Calculated properties

Within DFT (PBEsol), FeHf$_{6}$TeS in #174 is found to have a D(E) averaged from about 0.2 eV below to about 0.2 eV above E$_{F}$ of 0.681 states/eV per atom.
Within DFT (PBEsol), D022 titanium trialuminide is found to have a D(E) averaged from about 0.2 eV below to about 0.2 eV above E$_{F}$ of 0.431 states/eV per atom and an average electron speed at the Fermi level of 4.633 10⁵ m/s.
Sn$_{2}$GeSi$_{3}$N$_{8}$ in #6 was studied in DFT (PBE), where its shortest bond length from Sn to its first coordination sphere equals 1.999 angstrom and its largest Sn–ligand distance in the first coordination shell equals 2.088 angstrom.
Within DFT (PBEsol), Zn$_{2}$Ti in #227 is found to have an E$_{form}$ of -0.2 eV per atom.
Within DFT (PBEsol), zincblende gallium(III) antimonide in #216 is found to have an a of 6.108 angstrom, a ρ$_{calc}$ of 5.581 g/cm³ and an average nearest-neighbor distance ⟨d$_{NN}$⟩ of 2.645 angstrom. In experiments on GaSb (F-43m), a = 6.095 Å (298 K) and the density is 5.62 g/cm³ (zincblende).
Within DFT (PBEsol), Sn$_{3}$Gd in #123 is found to have a V/N of 25 Å³/atom. Measurements on Sn3Gd (Pm-3m) find a volume of 25.46 Å³/atom (diffraction).
Zn$_{2}$PdPt in #47 (+2% biaxial strain in the (001) plane) was studied in DFT (PBEsol), where its a equals 2.902 angstrom, its unit cell dimension b equals 3.488 angstrom, its lattice constant c equals 5.607 angstrom, its ρ$_{calc}$ equals 12.64 g/cm³, its average nearest-neighbor distance ⟨d$_{NN}$⟩ equals 2.667 angstrom and its shortest bond length from Pt to its first coordination sphere equals 2.667 angstrom.
Ni$_{6}$PtMn in #25 was studied in revPBE, where its D(E) averaged from about 0.2 eV below to about 0.2 eV above E$_{F}$ equals 1.330 states/eV per atom, its spin polarisation near the Fermi level equals -60.56 % and its largest local magnetic moment (spin contribution) equals 3.300 μB.
NiRuSi$_{4}$ in #166 (at 3 GPa) was studied in PET-OMat-S (machine-learned potential), where its V/N equals 14 Å³/atom.
Within DFT (r2SCAN), TiNiGeV in #31 is found to have an E$_{form}$ of -0.3 eV per atom.
Al$_{4}$GaAs$_{5}$ in #160 was studied in DFT (PBEsol), where its m$_{e}$* equals 0.09 m_e.
Within DFT (PBEsol), TiPt3Si3Ge in Pm (-1% uniaxial strain along [010]) is found to have an a of 5.605 angstrom, a unit cell dimension b of 3.533 angstrom, a lattice constant c of 6.194 angstrom, a ρ$_{calc}$ of 10.69 g/cm³, an average nearest-neighbor distance ⟨d$_{NN}$⟩ of 2.447 angstrom and a shortest bond length from Ti to its first coordination sphere of 2.517 angstrom.
Within DFT (PBEsol), Sc2O3 in R-3c (at 2 GPa) is found to have a relative change in volume ΔV/V$_{0}$ of -1.058 %.
CuF in I4/mmm was studied in vdW-DF, where its D(E) averaged from about 0.2 eV below to about 0.2 eV above E$_{F}$ equals 0.565 states/eV per atom, its average electron speed at the Fermi level equals 1.711 10⁵ m/s and its largest local magnetic moment (spin contribution) equals 0.000 μB.
Within DFT (r2SCAN), Mo$_{3}$Ta in #221 is found to have a V/N of 17 Å³/atom.
A sheet of GeP (+1.2% biaxial strain in its plane) was studied in DFT (PBEsol), where its electron affinity χ equals 4.1 eV.
Within DFT (LDA), NbTa in #65 is found to have an E$_{form}$ of 0.0 eV per atom.
Within MACE-MPA-0 (machine-learned potential), orthorhombic tridymite (SiO2) in C2221 (+3% uniaxial strain along [010]) is found to have a strain energy E$_{s}$ of 2.923 meV atom⁻¹ and a uniaxial tensile stress (negative in compression) of 1.984 GPa.
TaFeCaO$_{5}$ in #15 was studied in DFT (r2SCAN), where its largest local magnetic moment (spin contribution) equals 4.010 μB.
Hg$_{2}$SSe in #166 was studied in DFT (PBE), where its ρ$_{calc}$ equals 9.226 g/cm³, its average nearest-neighbor distance ⟨d$_{NN}$⟩ equals 2.828 angstrom, its a equals 4.020 angstrom, its lattice constant c equals 19.76 angstrom and its ⟨d$_{NN}$⟩ (Hg site, 6-fold coordination) equals 2.846 angstrom.
Within DFT (PBEsol), AlInPSb in #156 (remark: without LO-TO splitting) is found to have a top zone-centre optical mode of 404 cm⁻¹.
Within SevenNet-0 (machine-learned potential), Sc4HgPb in P-6m2 is found to have a softest optical mode frequency at q = 0 (negative if unstable) of 33.98 cm⁻¹.
Within DFT (PBEsol), θ-aluminium oxide (+2.4% uniaxial strain along [001]) is found to have a V/N of 9 Å³/atom. Experimentally, unstrained Al2O3 (C2/m) has a volume of 9.37 Å³/atom (diffraction).
Sc3InAl2N6 in P3m1 (at 4 GPa) was studied in SCAN, where its calculated E$_{g}$ (direct) equals 1.758 eV.
Within PBE+D3(BJ), Mg10GeBi in C2 is found to have a D(E) averaged from about 0.4 eV below to about 0.4 eV above E$_{F}$ of 0.442 states/eV per atom.
WTaTi$_{2}$N$_{4}$ in #156 (-1.5% biaxial strain in the (0001) plane) was studied in DFT (PBEsol), where its a equals 2.834 angstrom, its lattice constant c equals 11.16 angstrom, its ρ$_{calc}$ equals 11.05 g/cm³, its average nearest-neighbor distance ⟨d$_{NN}$⟩ equals 2.124 angstrom, its shortest bond length from N to its first coordination sphere equals 2.100 angstrom and its largest N–ligand distance in the first coordination shell equals 2.223 angstrom.
Within DFT (PBEsol), Co$_{6}$WTa in #187 (remark: doubtful) is found to have an E$_{form}$ of -0.2 eV per atom.
InGaP2 in P3m1 (-3% uniaxial strain along [1-100]) was studied in GFN1-xTB (tight binding), where its V/N equals 24 Å³/atom.
Within DFT (PBE), B2 iron monoaluminide (+2.4% biaxial strain in the (001) plane) is found to have a net spin moment of 0.4 μB per atom.
Fe2IrPd in P4/mmm (+1.6% biaxial strain in the (001) plane) was studied in DFT (r2SCAN), where its net spin moment equals 0.0 μB per atom.
BaAlSiH in P3m1 (-2.4% biaxial strain in the (0001) plane) was studied in DFT (PBEsol), where its strain energy E$_{s}$ equals 11.34 meV atom⁻¹ and its avg. in-plane stress (+ = tension) equals -3.854 GPa.
Within MACE-MPA-0 (machine-learned potential), Ni$_{2}$PtZrSi$_{4}$ in #6 (+1.5% shear strain between [010] and [001]) is found to have a strain energy E$_{s}$ of 0.453 meV atom⁻¹ and a tangential stress of 0.650 GPa.